DFT results

Lu2SiSe (R-3m) by HSE06 -> electronic DOS in a window of about ±0.2 eV centered on the Fermi energy 0.125 states/eV per atom, Voigt–Reuss–Hill shear modulus 49.42 GPa, isotropic Young's modulus in the Voigt–Reuss–Hill (VRH) scheme 120.0 GPa, elastic tensor component C11 129.0 GPa, elastic tensor component C12 36.31 GPa, elastic tensor component C13 42.42 GPa
MnFe4Pt3Co4 (Pmmm) by PBEsol (remark: doubtful: it relaxed to a cell whose proportions differ from the given one's by over 8%; without LO-TO splitting) -> top zone-centre optical mode 280 1/cm
Na2PdBr6 (R-3) by PET-MAD-S 1.6+D3(BJ) (machine-learned potential) -> cell volume per atom 27 Å³ per atom
Y2NiPdAs2 (Pmc21), +0.8% uniaxial strain along [010] by PBEsol -> cell volume per atom 19 Å³ per atom
SrPtGa (P2_13) by r²SCAN -> lattice constant a 6.705 angstrom, ρ 7.767 g cm⁻³, mean NN distance 2.676 angstrom
Ca2AgHgAs2 (P-6m2) by PBEsol -> cell volume per atom 22 Å³ per atom
C2H8CaN2O4Te2 (P2_1/c), at 8 GPa by revM11 -> computed minimum direct band gap 9.045 eV
KLa2MnO5 (Immm), spins parallel by HSE06 -> net magnetization 0.4 μB per atom
CsRbCdNiF6 (F-43m), spins ferromagnetic by MS0 (remark: doubtful: it includes the strain energy of another functional's geometry) -> E_f -2.5 eV atom⁻¹
MoMn3Te4 (P-43m) by r²SCAN (remark: doubtful) -> electronic DOS in a window of about ±0.2 eV centered on the Fermi energy 0.676 states/eV per atom, spin polarisation in the vicinity of the Fermi level -99.99 %, largest atomic spin magnetic moment 4.138 μ_B
C6H11NO5 (P1), +1% uniaxial strain along [010] by DD-r2SCANH -> computed band-gap energy 9.2 eV
In2Au4SbBi (Cccm) by PET-MAD-S 1.6 (machine-learned potential) -> highest Gamma-point phonon wavenumber of the calculated cell 145.6 1/cm, relative energy vs. Fmmm ordering 2.685 meV per atom
Sc3RuIr2Ga3 (P-62m) by SevenNet-l3i5 (machine-learned potential) (remark: without LO-TO splitting) -> top zone-centre optical mode 252 1/cm
InB4Sb5 (Imm2) by PET-OMat-S (machine-learned potential) -> Voigt–Reuss–Hill shear modulus 51.19 GPa, isotropic Young's modulus in the Voigt–Reuss–Hill (VRH) scheme 125.6 GPa, Poisson's ratio (Hill) 0.227, empirical Vickers hardness estimate 7.729 GPa, polycrystalline longitudinal elastic wave velocity vl 4.898 km/s, aggregate shear-wave velocity VS 2.910 km/s
Sn3Si (I-42d) by r²SCAN -> cell volume per atom 25 Å³ per atom
AgSn2Se3 (C2/m), C2/m order by MACE-MPA-0 (machine-learned potential) -> E_f -0.3 eV atom⁻¹
Zr2TiVS8 (P-3m1) by r2SCAN+D3(BJ)+SOC -> net magnetization 0.1 μB per atom
VPtSe2Te2 (P-3m1) by r2SCAN+rVV10 -> E_f -0.4 eV atom⁻¹
CuPt-ordered InGaAs2 by PBEsol -> E − E(Cmmm) -370.1 meV per atom
Ga6AlAsSb6 (R3m), +1% biaxial strain in the (0001) plane by PBEsol -> electronic DOS in a window of about ±0.4 eV centered on the Fermi energy 0.061 states/eV per atom, strain energy per atom 1.876 meV per atom, mean in-plane stress (negative in compression) 1.144 GPa
AgAuSnO2 (C2/c) by MACE-MPA-0 (machine-learned potential) (remark: without LO-TO splitting) -> top zone-centre optical mode 454 1/cm
Y2CoPt (P4/mmm) by SevenNet-l3i5 (machine-learned potential) -> Voigt–Reuss–Hill shear modulus 15.42 GPa, isotropic Young's modulus in the Voigt–Reuss–Hill (VRH) scheme 43.81 GPa, elastic tensor component C11 133.4 GPa, elastic tensor component C12 63.90 GPa, elastic tensor component C13 73.13 GPa, elastic tensor component C33 144.7 GPa
Nb2CoTa5 (Imm2) by HSE06 -> computed band-gap energy 0.0 eV
C22H12N2O2S (P-1), at 0.5 GPa by r2SCAN+D3(BJ) (remark: doubtful: the cell isn't fully relaxed) -> cell volume per atom 9 Å³ per atom; vs experimental value: C22H12N2O2S (P-1) at ambient pressure: volume = 10.21 Å³/atom (173 K, diffraction)